Calculated properties

With EAM (force field), we obtain for a (1 1 1) slab of W (t_film = 7.3 Å) a γ_surf of 3.33 J m-2. When W (Im-3m) is measured, the mean surface energy is 2.8 J/m² (crystal-vapor).

With GFN1-xTB (tight binding), we obtain for SnCSi6 (Pm) a polycrystalline shear wave velocity of 3.702 km/s and a Debye temperature from elastic constants of 454.2 K.

With PBE0@PBE, we obtain for the (010) surface of GeSi2N4 (P21/m) (7.4 Å film) a theoretical minimum vertical band gap of 3.105 eV.

Calculations on a (11-20) slab of rhombohedral Ga3In2Sb5 (R3m) (t_film = 4.4 Å) with DFT-PBEsol yield a mean nearest-neighbor separation of 2.660 Å, a slab thickness d between the centres of the outermost atoms of 3.124 Å and a shortest interatomic contact of 2.603 Å.

Calculations on the (100) surface of CoNi2Si6 (Immm) (5.7 Å film) with DFT (r2SCAN) yield a WF of 5.00 eV.

Calculations on hexagonal CdTe with DFT-PBEsol yield a theoretical band gap Eg of 0.54 eV. Experimentally, CdTe (P63mc) has a band gap of 1.47 eV (film, UV-Vis absorption).

With DFT (LDA), we obtain for C replacing N (C_N) (site 2 of 2) in trigonal TaNbN (P31m) (sublattice concentration 1/9) a DOS within ~0.4 eV of EF of 0.380 states/eV per atom.

With HSE06@PBE, we obtain for the (010) surface of SnGeO4 (Cmmm) (9.8 Å film) a theoretical band gap Eg of 2.44 eV.

With PBE+D3(BJ), we obtain for an atomically thin sheet of rhombohedral AuBiAsBr (R3m) (2 layers thick) an energy of cleavage of 0.46 J m-2.

With DFT (LDA), we obtain for a neutral H interstitial in TiMoS4 (P-6m2) (24-atom cell) a DOS within ~0.4 eV of EF of 0.246 states/eV per atom.

With PW91, we obtain for a (1 0 0) slab of tetragonal Li2AuNiO4 (I-4m2) (t_film = 6.5 Å) a DOS within ~0.2 eV of EF of 0.353 states/eV per atom.

Calculations on CdInGaSe4 (I-4) with DFT-PBE yield a hole conductivity effective mass (directional harmonic mean) of 0.313 m_e, a Hill-averaged shear modulus GH of 16.53 GPa, a Hill Young's modulus EH of 41.41 GPa, a second-order elastic constant C11 of 41.09 GPa, a second-order elastic constant C12 of 21.51 GPa and a second-order elastic constant C13 of 20.94 GPa.

Calculations on the (11-20) surface of PbCdSeTe (R3m) (6.5 Å film) with HSE06@PBE yield a theoretical band gap Eg of 2.23 eV.

With DFT-PBE, we obtain for the (001) surface of Fe2N (Pbcn) (4.7 Å film) a WF of 3.94 eV.

With DFT-PBE, we obtain for a (1 1 0) slab of tetragonal HfZrO4 (I41/a) (t_film = 7.1 Å) (remark: doubtful: it includes the strain energy of another functional's geometry) a γ_surf of 1.01 J m-2.

Calculations on Mn replacing Zn (Mn_Zn) (site 4 of 4) in monoclinic CdZn2O3 (Cm) (dopant: Mn, 8.33%) with DFT (r2SCAN) yield a total spin magnetic moment of the cell of 4.926 μ_B and a highest spin magnetic moment among all atomic sites of 4.351 μ_B.